DFT results

| formula | symmetry | system | functional | remark | result | experiment |
|---|---|---|---|---|---|---|
| HgZn5Se3Te3 | P3m1, no. 156 | - | HSEsol | - | calculated smallest direct gap 0.379 eV | - |
| ZrTi2Nb2N5 | R3m, no. 160 | - | PET-OMat-S (machine-learned potential) | - | formation energy from the elements -1.43 eV atom⁻¹ | - |
| ordered InGa0.5Al0.5O3 | R3, no. 146 | - | PBE | doubtful: it includes the strain energy of another functional's geometry | formation energy from the elements -1.85 eV atom⁻¹ | - |
| ordered Mg0.5Zn0.5SiAs2 | I-4, no. 82 | -3.6% uniaxial strain along [110], other dimensions held | PBEsol | - | CBM effective mass 0.25 m_0 | - |
| FePtO3 | Cmcm, no. 63 | at 4 GPa | PBE | - | unit cell dimension a 3.060 angstrom; lattice constant b 9.634 angstrom; lattice parameter c 6.948 angstrom; theoretical density 9.693 g/cm³; mean NN distance 2.052 angstrom; average distance from the Fe site to its 2 nearest neighbors 2.068 angstrom | - |
| ordered Sn0.5Si1.5GeC | Cmm2, no. 35 | - | GFN1-xTB (tight binding) | - | bulk modulus 121 GPa | - |
| Sn2HfRuO6 | P4/mmm, no. 123 | at 4 GPa | PBEsol | - | magnetic moment per atom 0.10 μB/atom | - |
| Ga2AlN3 | P3m1, no. 156 | +3% uniaxial strain along [11-20] | PBE | - | calculated smallest direct gap 2.404 eV | Ga2AlN3 (alloy, P63mc): band gap = 4.09 eV (film, photoluminescence peak) |
| Mo6C5 | C2/m | - | SevenNet-0 (machine-learned potential) | without LO-TO splitting | highest optical phonon frequency at Γ 616 cm-1 | - |
| Ce2Ru3Pt3B4 | P6/mmm, no. 191 | - | PBEsol | - | mean atomic volume 13.4 A^3/atom | - |
| polar orthorhombic HfO2 | Pca21, no. 29 | - | PBE | - | bulk modulus 204 GPa | HfO2 (PbCl2 type, Pnma): bulk modulus = 340 GPa |
| TaSbO5 | Cmcm | - | PBEsol | - | harmonic mean of the directional hole effective masses 2.425 m_0; GH 77.26 GPa; Young's modulus (Voigt–Reuss–Hill average) 206.0 GPa; Voigt-Reuss-Hill Poisson ratio ν_VRH 0.333; vL (polycrystal) 6.849 km s⁻¹ | - |